First-principles data

We ran WC on CuGe2PdSc (No. 119) (under biaxial strain of -1.2% in the (001) plane) and found that its volume is 16 Å³ per atom.
We ran optB86b-vdW on S2Sb (No. 12) (under biaxial strain of -0.5% in the (001) plane) and found that its volume is 23 Å³ per atom.
When GeMg2O4 (No. 164) is calculated with DFT (r2SCAN), the volume is 11 Å³ per atom. Experimentally, GeMg2O4 (Fd-3m) has a volume of 10.01 Å³/atom (diffraction).
When IrRh5V2 (No. 139) is calculated with DFT (r2SCAN), the volume is 14 Å³ per atom.
When NSSc2 (No. 166) is calculated with SevenNet-l3i5 (machine-learned potential), the volume is 14 Å³ per atom.
When CdCu2PbSTe3 (No. 8) is calculated with SevenNet-0 (machine-learned potential), the volume is 30 Å³ per atom.
When C2GeSn5 (No. 160) is calculated with HSE12s, the volume is 22 Å³ per atom.
When Ge3PbC4 (P-6m2) is calculated with r²SCAN+rVV10, the volume is 17 Å³ per atom.
We ran PET-OMat-S (machine-learned potential) on PtRuScZr (No. 216) (under biaxial strain of -1% in the (001) plane) and found that its volume is 18 Å³ per atom.
We ran hybrid DFT (HSE06) on Ni3Sn4 (No. 12) and found that its volume is 18 Å³ per atom. Experimentally, it has a volume of 17.86 Å³/atom (diffraction).
We ran PET-OMAD-S (machine-learned potential) on AgClSrTe (No. 129) and found that its volume is 26 Å³ per atom.
We ran vdW-DF3-opt2 on Ti4NiAg (P4/mmm) and found that its volume is 16 Å³ per atom.